DFT results

Task: estimate the r2SCAN+D3(BJ) result for TiRuSi (space group #62) (-1% strain applied along the [010] axis).
Answer: volume 14 Å3/atom
Measurements on unstrained TiRuSi (Ima2) find a volume of 14.16 Å³/atom (diffraction).

Q: What does PBEsol give for Co5Al4Ge (space group #123)?
A: The volume is 11 Å3/atom.

Q: What does SevenNet-0 (machine-learned potential) give for SrCoHgGa2 (space group #123)?
A: The volume is 22 Å3/atom.

Task: estimate the r2SCAN+rVV10 result for PbSnTe2 (space group Amm2).
Answer: volume 33 Å3/atom

Q: What does PBEsol give for Y3Ni2Ag3 (space group #189) (-2% equibiaxial strain in (0001))?
A: The volume is 19 Å3/atom.

Task: estimate the r²SCAN result for Ag7Al (space group #47).
Answer: volume 17 Å3/atom

Task: estimate the r²SCAN result for AsNO (space group #24).
Answer: volume 15 Å3/atom

Q: What does PET-OMAD-S (machine-learned potential) give for Ta3Al4 (space group I4/mmm)?
A: The volume is 17 Å3/atom.

Q: What does vdW-DF2 give for C2H4N2S2 (space group #14) (at 2 GPa)?
A: The volume is 12 Å3/atom.

Task: estimate the PBEsol result for FrCs3H4O4 (space group #1) (P1 ordering, 50% unlike pairs).
Answer: volume 18 Å3/atom

Q: What does SevenNet-0 (machine-learned potential) give for cubic quadruple perovskite SrMn7O12 (-3% equibiaxial strain in (001))?
A: The volume is 10 Å3/atom.

Q: What does rigid-ion Morse (force field) give for anticotunnite Li2O (at 12 GPa)?
A: The volume is 7 Å3/atom.
In the lab, Li2O (Fm-3m) at ambient pressure shows a volume of 8.26 Å³/atom (diffraction).